First-principles data

Sr3Al2Ge2 (Immm) by PBEsol with the coupling to phonons -> γ 5.75 mJ/(mol K²)
NbO2F (Cc, monoclinic) by r2SCAN+rVV10 -> total magnetic moment per atom 0.00 μB/atom
K3PdAs (Cmcm) by r2SCAN+rVV10 -> average volume per atom 33.2 A^3/atom
PtSc6Cl10 (P-1, triclinic) by r2SCAN+rVV10 -> density 3.38 g/cm^3, ΔE vs. competing phases 113 meV/atom, cohesive energy 4.68 eV atom⁻¹
TlCuHfTe3 (Cmcm, orthorhombic) by HSE06 hybrid DFT -> theoretical energy gap 0.48 eV
YNiC (P4/mmm, tetragonal) by r2SCAN meta-GGA -> formation energy from the elements -0.38 eV atom⁻¹
NaSrBiF6 (Imm2, orthorhombic) by G0W0 with spin-orbit coupling -> theoretical energy gap 7.35 eV
ThRh3 (Pm-3m, cubic) by DFT (PBEsol) -> lowest principal resistivity ρ_min at 300 K (phonon scattering only) 11.51 μΩ-cm, electrical resistivity anisotropy ratio (max/min) 1.00, phonon contribution to the electrical resistivity at 77 K (Ziman formula) 2.00 μΩ-cm, phonon-limited temperature coefficient of resistivity α (300 K) 0.35 % per K, τ_Drude(300 K) 12.3 fs, unscreened plasma energy ħω_p calculated with the PBEsol functional 5.88 eV
BaUO2Br6 (P21, monoclinic) by HSE06 hybrid DFT -> theoretical direct band gap 2.96 eV
Na6HSe2F (Fm-3m, cubic) by G0W0 with the Bethe-Salpeter equation (from r2SCAN) (remark: estimated for the indirect exciton, with the direct one at 4.87 eV) -> theoretical Eg^opt (G0W0+BSE) 4.64 eV
SrSnO3 (R-3c) by HSE06 hybrid DFT -> theoretical energy gap 3.48 eV [experimental value: SrSnO3 (Pnma): band gap = 4.0 eV (approximate value)]
NiTa2Se5 (C2/c) by r2SCAN+rVV10 -> theoretical energy gap 0.00 eV
orthorhombic perovskite SrZrO3 (Pnma, orthorhombic) by r2SCAN meta-GGA -> average volume per atom 13.9 A^3/atom [experimental value: volume = 13.79 Å³/atom (diffraction)]
Li2O (Fm-3m, cubic) by a calculation of effective masses (r2SCAN on HSE06's structure, without spin-orbit coupling) -> mh* along the lightest direction 2.17 m₀, mh* along the heaviest direction 2.17 m₀, VB1–VB2 splitting at the VBM 0.00 eV, minimum interband spacing to the next-higher band over near-edge electron states 5.00 eV, minimum splitting between the top two valence bands near the VBM 0.00 eV
CsCl-type YPd by DFT (PBE) -> formation energy from the elements -0.88 eV atom⁻¹ [experimental value: YPd (phase not stated): formation enthalpy = -190 kJ/mol (298 K, high temperature calorimetry)]
GeBrCl (Pm, monoclinic) by optB86b-vdW -> density 3.74 g/cm^3
NaBa(BH4)2 (R-3m, rhombohedral) by phonons alone in r2SCAN, at 300 K -> electron mean free path λ at 300 K (r2SCAN) 2.5 nm
cubic perovskite LiSrF3 by r2SCAN meta-GGA -> density 4.53 g/cm^3, ΔE vs. competing phases 43 meV/atom, cohesive energy 4.97 eV atom⁻¹
Hf3TaN5 (Cm, monoclinic), wavelength: 633, thickness: 10 by r2SCAN, for the best-conducting or the mean polarisation -> energy of the lowest-lying plasmon mode for the most conducting or the mean polarization 2.19 eV
Tm3CuGeS7 (P63, hexagonal), non-spin-polarized by r2SCAN meta-GGA -> density 6.06 g/cm^3
CsBa3Ge4 (Pmm2, orthorhombic) by r2SCAN meta-GGA -> density 4.98 g/cm^3, ΔE vs. competing phases 69 meV/atom, cohesive energy 3.34 eV atom⁻¹, N(EF) 0.34 per eV per atom
BaMgSnSe4 (I-4, tetragonal) by r2SCAN+rVV10 -> total magnetic moment per atom 0.00 μB/atom
V2CAs (P63/mmc) by r2SCAN meta-GGA -> formation energy from the elements -0.62 eV atom⁻¹
K2Ga6Ge (P6/m, hexagonal) by DFT (PBE) -> total magnetic moment per atom 0.00 μB/atom
YPt5P (P4/mmm, tetragonal) by phonons alone in PBEsol, at 300 K -> electron λ_mfp(300 K) 21.6 nm
ZnIn2S4 (R3m) by a calculation of effective masses (r2SCAN on HSE06+D3's structure, without spin-orbit coupling) -> mh* along the lightest direction 0.55 m₀, VB1–VB2 splitting at the VBM 0.00 eV, minimum interband spacing to the next-higher band over near-edge electron states 0.38 eV, minimum splitting between the top two valence bands near the VBM 0.00 eV
CaMoO3 (Imma, orthorhombic) by r2SCAN meta-GGA -> density 5.11 g/cm^3, ΔE vs. competing phases 56 meV/atom, cohesive energy 5.84 eV atom⁻¹, N(EF) 0.32 per eV per atom [experimental value: CaMoO3 (perovskite type, Pnma): density = 5.171 g/cm³ (X-ray cell volume)]
KHgAs (Cmcm, orthorhombic) by r2SCAN meta-GGA -> electronic part of the relative permittivity (εel) 7.36
CaMnCdP2 (P21/m, monoclinic) by r2SCAN+rVV10 -> formation energy from the elements -0.84 eV atom⁻¹
Cs5Au2Cl3 (P2/m, monoclinic) by r2SCAN+rVV10 -> average volume per atom 35.2 A^3/atom
CaPd2Al2 (I4/mmm, tetragonal) by r2SCAN, for the best-conducting or the mean polarisation (remark: above a zero of ε1 at 7.34 eV that is too damped to count) -> energy of the lowest-lying plasmon mode for the most conducting or the mean polarization 11.77 eV
CdZrF6 (R-3, rhombohedral) by r2SCAN meta-GGA -> electronic part of the relative permittivity (εel) 2.31